Computed values

Y2ScZn6Al6 [Fmmm, No. 69] (-1.2% axial strain in the [001] direction) was studied in r2SCAN meta-GGA, where its mean atomic volume equals 17.7 Å3/atom.

C18H15IF3NO [P1] was studied in r2SCAN+rVV10, where its calculated min. direct gap equals 3.619 eV.

Within DFT (PBEsol), IrNiCu2 [C2/m, No. 12] is found to have a bulk modulus K of 234 GPa.

Zr2I5F [Amm2] was studied in vdW-DF3-opt2, where its ΔE_f equals -1.62 eV/atom.

orthorhombic CaF2 was studied in DFT-LDA, where its mean atomic volume equals 11.5 Å3/atom. As measured, CaF2 (Fm-3m) has a volume of 13.59 Å³/atom (diffraction).

Within r2SCAN meta-GGA, NbAu3Zn2 [P4/mmm] is found to have a density of 13.85 g/cm³, a mean NN distance of 2.772 Å, an a-axis lattice constant of 2.969 Å, a cell length c of 11.08 Å and a ⟨d_NN⟩ (Au site, 12-fold coordination) of 2.854 Å.

Fe5Cu3 [R-3m, No. 166] was studied in DFT (PBEsol) (remark: doubtful), where its spin polarisation near the Fermi level equals -35.81 %.

Within r2SCAN meta-GGA, Mg2GdAg [I4/mmm, No. 139] (at a pressure of 1.5 GPa) is found to have a DOS near E_F (about ±0.4 eV) of 0.428 states/eV per atom and a highest spin moment of any atom of 7.051 μB.

Mg4Nb2O9 [P6_3/m, No. 176] was studied in evGW0@PBEsol, where its calculated energy gap equals 6.53 eV.

VZnBi [I4/mmm] was studied in r2SCAN meta-GGA, where its calculated energy gap equals 0.00 eV.

Ca2BiTaO6 [Fm-3m, No. 225] was studied in MGGAC, where its CBM effective mass equals 0.65 m₀.

CoPd2IrGe8 [C2, No. 5] was studied in PET-OMat-S (machine-learned potential), where its G_VRH equals 33.58 GPa, its Hill-averaged Young's modulus equals 91.85 GPa, its isotropic Poisson ratio (VRH) equals 0.368, its polycrystalline longitudinal sound velocity equals 4.316 km s⁻¹, its polycrystalline shear wave velocity equals 1.974 km s⁻¹ and its Debye temperature from elastic constants equals 258.7 K.

Within DFT (PBEsol), FeCoAl2 [I4/mmm] is found to have a density of 6.180 g/cm³ and a mean NN distance of 2.451 Å.

Within HSE06 hybrid DFT, Sr2OTe [P4/nmm, No. 129] (at a pressure of 8 GPa) is found to have a volume change of -12.20 %.

Within r2SCAN meta-GGA, Ir2RhCu21 [P2/m, No. 10] is found to have a ⟨d_NN⟩ (Rh site, 12-fold coordination) of 2.603 Å.

Within DFT (PBEsol), Cu4Sn2Te5S [Cm, No. 8] is found to have a DOS near E_F (about ±0.4 eV) of 0.560 states/eV per atom.